When ZrTiGe2O8 (C222) is calculated with r2SCANh, the computed lowest direct bandgap is 4.124 eV.
When monoclinic Cu2SiS3 (Cc) (+3% biaxial strain in the (001) plane, other dimensions held) is calculated with PBEsol+D3(BJ), the computed lowest direct bandgap is 0.859 eV. In the lab, unstrained Cu2SiS3 (Cc) shows a band gap of 2.56 eV (powder).
When RbCl (rubidium chloride) (P63/mmc) is calculated with DD-RSH-CAM, the computed lowest direct bandgap is 8.291 eV. Measurements on RbCl (Fm-3m) find a band gap of 8.29 eV.
We ran HSE06 hybrid DFT on CaO2 (Pna21) (-3% biaxial strain in the (001) plane) and found that its computed lowest direct bandgap is 5.874 eV.
When SrZrO3 (strontium zirconate) (R3c) (constrained to the CaZrO3 lattice) is calculated with r2SCANh, the computed lowest direct bandgap is 5.586 eV.
When the titanium ruthenium telluride TiRuTe (F-43m) is calculated with QSGW, the computed lowest direct bandgap is 1.769 eV.
When the indium gallium aluminum arsenide In2Ga2AlAs5 (I-4m2) is calculated with SCAN0, the computed lowest direct bandgap is 1.806 eV.
We ran DFT (PBEsol) on the rubidium lithium telluride RbLiTe (P4/nmm) and found that its computed lowest direct bandgap is 2.332 eV.
We ran DD-PBE0 on theta-alumina (uniaxial strain ∥ [100]: +2.4%, transverse dimensions constant) and found that its computed lowest direct bandgap is 8.040 eV. Experiment gives unstrained Al2O3 (α (sapphire), R-3c) a band gap of 8.8 eV.
We ran HSE06 hybrid DFT on BeAl2SiAs4 (I-42m) and found that its computed lowest direct bandgap is 1.837 eV.
We ran r2SCAN meta-GGA on CaLaAsTe (R3m) and found that its computed lowest direct bandgap is 1.661 eV.
We ran HSE12s on MgCd2HgSe4 (Pmm2) and found that its computed lowest direct bandgap is 1.490 eV.